Simulation summary

[DFT-PBEsol] rock-salt calcium selenide: volume per atom = 25.4 Å³ per atom
[PBE+D3(BJ)] strontium zinc antimonide (SrZn2Sb2) in P-3m1: volume per atom = 26.8 Å³ per atom [measured: volume = 27.06 Å³/atom (diffraction)]
[rSCAN] BaZn intermetallic in Pm-3m: volume per atom = 34.3 Å³ per atom
[DFT-PBEsol] α-aluminium fluoride, +1.5% biaxial strain in the (0001) plane: volume per atom = 11.3 Å³ per atom [measured: unstrained AlF3 (R-3c): volume = 10.90 Å³/atom (diffraction)]